Q: What does HSE06+D3 give for Cd$_2$GeTe$_4$ in I-4?
A: The average volume per atom is 31 Å³/atom.

Q: What does r²SCAN give for LiGdCuTe$_4$ in P4/nmm?
A: The average volume per atom is 27 Å³/atom.

Q: What does r2SCAN+rVV10 give for O3-LiTiS$_2$?
A: The average volume per atom is 16 Å³/atom.
Measurements on LiTiS2 (P-3m1) find a volume of 16.03 Å³/atom (diffraction).

Task: estimate the Boltzmann equation in the hybrid HSE06 result for dolomite-type BaSn(BO$_3$)$_2$.
Answer: fractional contribution of the wave-like channel to κ$_{ph}$ at T = 300 K (BTE, HSE06 force constants) 5.15 %, ratio of κ$_L$ along the most conductive direction to that along the least conductive at 300 K (Boltzmann transport, HSE06) 2.02, min. principal κ$_L$ (300 K, BTE, HSE06) 2.76 W/mK, average phonon linewidth as a percentage of frequency at 300 K from a BTE calculation at the HSE06 level 2.06 % and Tr(κ$_{ph}$)/3 at 300 K at the HSE06 level 4.62 W/mK
In experiments on it, the thermal conductivity is 5.3 W/(m K) (dolomite type, ceramic).

Task: estimate the r²SCAN result for LiCu$_2$Au$_8$ in C2/m.
Answer: width of the photon-energy range with indefinite permittivity 0.00 eV, chroma √(a*² + b*²) 13, lightness in CIE L*a*b* colour space 84, a* value 3, CIE 1976 colour parameter b* 12 and minimum principal-axis plasma energy ħω_p,min 6.79 eV

Task: estimate the r²SCAN result for Cd2PI in I-42d.
Answer: magnetic moment per atom 0.0 Bohr magnetons per atom

Task: estimate the r2SCAN+U result for the (001) surface of orthorhombic FeGaO3 in Pna21 (remark: may be polar).
Answer: specific surface energy 1.9 J/m²

Task: estimate the r2SCANh result for NaN$_3$ in R-3m.
Answer: theoretical band gap E$_g$ 5.3 eV

Task: estimate the r2SCAN+rVV10 result for MgAuInSe3 in Cm.
Answer: average volume per atom 27 Å³/atom

Task: estimate the r2SCAN+U result for baddeleyite-type HfO$_2$.
Answer: magnetic moment per atom 0.0 Bohr magnetons per atom

Task: estimate the r2SCAN+rVV10 result for TlAsO$_2$ in Pca2$_1$.
Answer: average volume per atom 18 Å³/atom

Task: estimate the r2SCAN+U result for Ba$_3$NiTa$_2$O$_9$ in P-3m1.
Answer: magnetic moment per atom 0.0 Bohr magnetons per atom

Q: What does r2SCAN+U give for Li$_4$Ni$_3$Ti$_3$Sb$_2$O$_{16}$ in Cm?
A: The maximum local magnetic moment is 1.67 μ_B, the saturation magnetisation μ_0M_s is 0.00 T and the energy advantage of parallel spin alignment over the best alternative arrangement is -4 meV per magnetic atom.

Q: What does r²SCAN give for Mg$_5$Ag$_3$(321) surface in I4/mcm?
A: The electron work function is 3.8 eV.

Task: estimate the r²SCAN result for Ni2P in P-62m.
Answer: calculated density 7.54 g/cc, energy relative to competing phases 33 meV/atom, cohesive energy 4.72 eV/atom and density of states at the Fermi level 0.64 per eV per atom
When it is measured, the density is 7.33 g/cm³ (hexagonal).

Task: estimate the Boltzmann equation in r2SCAN+U result for ZnMnSnO$_4$ in P4$_1$22 (temperature: 300) (remark: without scattering by spins).
Answer: directionally averaged κ$_L$ at 300 K (BTE, r2SCAN+U) 12.02 W/mK, lattice thermal conductivity along the least conductive direction at 300 K (r2SCAN+U) 11.9 W/mK and κ$_{lat}$ anisotropy ratio (max/min) at 300 K from BTE calculations using r2SCAN with a Hubbard U correction 1.03

Task: estimate the r²SCAN result for the (101) surface of Ca2Zn7Ga in Amm2.
Answer: specific surface energy 1.0 J/m²

Task: estimate the r²SCAN result for CaAl2SiN4 in I-42m.
Answer: magnetic moment per atom 0.0 Bohr magnetons per atom

Task: estimate the r2SCAN with independent particles and HSE06's gap result for K$_2$NaTlO$_3$ in P2$_1$/c (gap: HSE06, wavelength: 250, thickness: 500).
Answer: spread in the absorption edge across light polarizations 0.13 eV, abs. coeff. (250 nm) 31.80 per μm, maximum theoretical power conversion efficiency (PCE) of a solar absorber layer 500 nm thick 8.7 % and IPA optical dielectric constant 3.39

Q: What does r2SCANh give for Na$_2$Te$_2$O$_7$ in Imma?
A: The theoretical band gap E$_g$ is 2.6 eV.

Task: estimate the strained cells' levels (r2SCAN, without spin-orbit coupling) result for Sc2Se2S in Fddd (temperature: 600, bands: hse06, carriers: electrons, doping: 19).
Answer: CBM deformation potential E$_{def}$ 2.8 eV

Q: What does r²SCAN give for Pd$_{20}$Te$_7$(2-1-13) surface in R-3?
A: The specific surface energy is 0.9 J/m².

Q: What does r²SCAN give for AgInAl$_4$Te$_8$(100) surface in C2?
A: The specific surface energy is 0.3 J/m².

Task: estimate the r2SCAN+rVV10 result for KSb$_2$Se$_4$ in P-1.
Answer: lattice thermal conductivity along the a axis at 300 K from the Boltzmann transport equation with r2SCAN 0.53 W/mK, lattice contribution to the thermal conductivity along b at 300 K (Boltzmann transport, r2SCAN meta-GGA) 0.83 W/mK, c-axis phonon thermal conductivity κ$_{ph}$ at T = 300 K (Boltzmann transport equation, r²SCAN meta-GGA) 0.55 W/mK, phonon mean free path at which the normalized cumulative κ$_L$ reaches 0.5 (BTE with r2SCAN, T = 300 K) 9.7 nm, average lattice thermal conductivity κ$_L$ at 300 K without isotope scattering (Boltzmann transport equation, r2SCAN) 0.63 W/mK and four-phonon contribution to the total scattering rate of heat-carrying phonons at 300 K (BTE, r2SCAN) 11.1 %

Task: estimate the r2SCAN+rVV10 result for BaMg$_2$Bi$_2$ in P-3m1.
Answer: bulk modulus K 37 GPa

Task: estimate the r²SCAN result for Ag$_2$Cr$_2$O$_7$ in P-1.
Answer: magnetic moment per atom 0.0 Bohr magnetons per atom

Q: What does Meep, on r2SCAN give for Ta$_2$Nb$_5$Mo$_4$ in C2/m?
A: The contrast of the reticle's dense line/space pattern is 90.6 % and the mask ΔBF between two pitches is 13.6 nm.

Task: estimate the r2SCAN+rVV10 result for LiCaAs in Pnma.
Answer: average volume per atom 20 Å³/atom

Q: What does r²SCAN give for Y$_2$In$_2$S in R-3m?
A: The formation energy per atom is -1.1 eV/atom.

Q: What does r2SCAN+rVV10 give for AgCuAl$_2$Te$_4$(101) surface in I-4?
A: The specific surface energy is 0.5 J/m².

Task: estimate the r²SCAN result for the (013) surface of Ti3Nb2Mo in P21/m.
Answer: electron work function 4.5 eV

Q: What does HSE give for FeAs$_4$ in C222$_1$?
A: The theoretical smallest direct band-gap energy E$_g$,dir is 1.60 eV.